When Cd5OS4 (space group I-4m2) is calculated with r2SCAN+rVV10, the volume is 22.8 A^3/atom.
When orthorhombic ScSbO₄ (space group Pbcn) is calculated with r2SCAN+rVV10, the volume is 11.9 A^3/atom.
When cubic ZrW₂O₈ (space group P2₁3) is calculated with HSE06, the volume is 17.7 A^3/atom. In the lab, it shows a volume of 17.44 Å³/atom (diffraction).
We ran r2SCAN on tetragonal Y₄ZnSe₃ (space group I4/mmm) and found that its volume is 24.2 A^3/atom.
When tetragonal CoCu₃Al₄ (space group P4/mmm) is calculated with r2SCAN, the volume is 12.5 A^3/atom.
When Th31Hf (space group Pm-3m) is calculated with r2SCAN, the volume is 31.9 A^3/atom.
When triclinic Sr₃₂HfV₇N₃₂ (space group P1) is calculated with HSEsol, the volume is 18.2 A^3/atom.
We ran PBEsol on tetragonal Ta₁₁Ru₄ (space group P4₂/mnm) and found that its volume is 16.6 A^3/atom.
When orthorhombic SrAgGe₂ (space group Pnma) is calculated with r2SCAN, the volume is 23.1 A^3/atom.
We ran r2SCAN on tetragonal ZrNi₂Si₂ (space group I4/mmm) and found that its volume is 13.6 A^3/atom. Measurements on it find a volume of 13.61 Å³/atom (diffraction).
When rhombohedral RbPt₂S₃ (space group R3̄m) is calculated with r2SCAN, the volume is 24.5 A^3/atom.
We ran r2SCAN on monoclinic Pm₂Ni (space group C2/m) and found that its volume is 26.0 A^3/atom.
When orthorhombic CrAg₂₀Au₁₅ (space group Pmm2) is calculated with r2SCAN, the volume is 17.3 A^3/atom.
We ran r2SCAN on rhombohedral Ti₈NbV₁₅O₅₆ (space group R3) and found that its volume is 15.7 A^3/atom.
When orthorhombic Ba₂WO₅ (space group Pnma) is calculated with r2SCAN, the volume is 15.3 A^3/atom.
When hexagonal CaZnSi (space group P6₃/mmc) is calculated with r2SCAN, the volume is 21.0 A^3/atom.
When DyCoSi (space group Pnma) is calculated with r2SCAN, the volume is 16.6 A^3/atom. In the lab, DyCoSi (Pnma) shows a volume of 16.86 Å³/atom (diffraction).
When orthorhombic BaAg₂SnS₄ (space group I222) is calculated with HSE06, the volume is 25.6 A^3/atom. In experiments on it, the volume is 24.78 Å³/atom (diffraction).
We ran r2SCAN on orthorhombic SmIrIn₂ (space group Cmcm) and found that its volume is 22.3 A^3/atom.
We ran r2SCAN on monoclinic Mg₂Si₂As₃P (space group C2) and found that its volume is 22.7 A^3/atom.
When tetragonal In₂TeS₂ (space group I4₁md) is calculated with HSEsol, the volume is 31.1 A^3/atom.
We ran r2SCAN+rVV10 on monoclinic Ba₃CaGe₂ (space group P2₁/m) and found that its volume is 35.3 A^3/atom.
We ran r2SCAN on orthorhombic Mg₂HgS₃ (space group Cmc2₁) and found that its volume is 23.7 A^3/atom.
We ran r2SCANh on tetragonal NiCd₄Zn₃Sn₈Sb₁₆ (space group I4̄) and found that its volume is 32.4 A^3/atom.
We ran r2SCAN on orthorhombic CdGaPS (space group Pca2₁) and found that its volume is 22.6 A^3/atom.
We ran r2SCAN0 on triclinic HfZr₁₅O₃₂ (space group P1) and found that its volume is 11.1 A^3/atom.
When triclinic Bi₈CuAl₇(BO₃)₁₆ (space group P1) is calculated with r2SCAN0, the volume is 13.2 A^3/atom.
We ran r2SCAN on double perovskite Ca₂InOsO₆ and found that its volume is 12.2 A^3/atom.
We ran r2SCAN on tetragonal Tb₂Ti₂O₅S₂ (space group I4/mmm) and found that its volume is 14.9 A^3/atom. In the lab, Tb2Ti2O5S2 (I4/mmm) shows a volume of 14.89 Å³/atom (diffraction).
We ran r2SCAN+rVV10 on RuSi4P4 (space group P1) and found that its volume is 16.7 A^3/atom.
When triclinic Ag₁₆Hg₇TiSi₈O₃₂ (space group P1) is calculated with r2SCAN, the volume is 14.2 A^3/atom.
When orthorhombic Li₂Ca₆Tl (space group Fmmm) is calculated with r2SCAN, the volume is 34.3 A^3/atom.